Simulation summary

- HfTi6SiC4 in P-6m2: SG4 average DOS within approximately ±0.4 eV of the Fermi level 0.468 states/eV per atom
- Rh2In2Sn in P-3m1, (10-10) facet, 3.8 Å film: PBEsol electron work function 4.3 eV
- In3Ga3PAs5 in Cm, Ga-site Al (site 2 of 3), 1 in 9: PBEsol substitution energy -0.3 eV
- V5RhPt4 in P4/mmm, (101) facet, 10.6 Å film: SOGGA (remark: doubtful: it includes the strain energy of another functional's geometry) surface energy σ 3.1 J/m²
- ZrNbMn4 in F-43m, neutral Nb vacancy defect, 24-atom cell, from the pure elements: rMS-RPBEl (remark: doubtful: it includes the strain energy of another functional's geometry) E_form 4.0 eV
- Na5PO4Te in P4/nmm: r2SCAN E_f -2.0 eV per atom
- MgAg2SnTeSe3 in Cm: HSE06 ΔE_mix vs. I-42m MgAg2SnTe4 and I-42m MgAg2SnSe4 6.404 meV per atom
- Hf2SSe3 in P2/m, sheet, 1 layer: HSE06+D3 calculated energy band gap 1.3 eV [experimental value: bulk Hf2SSe3 (alloy, P-3m1): band gap 1.35 eV (300 K, optical absorption edge)]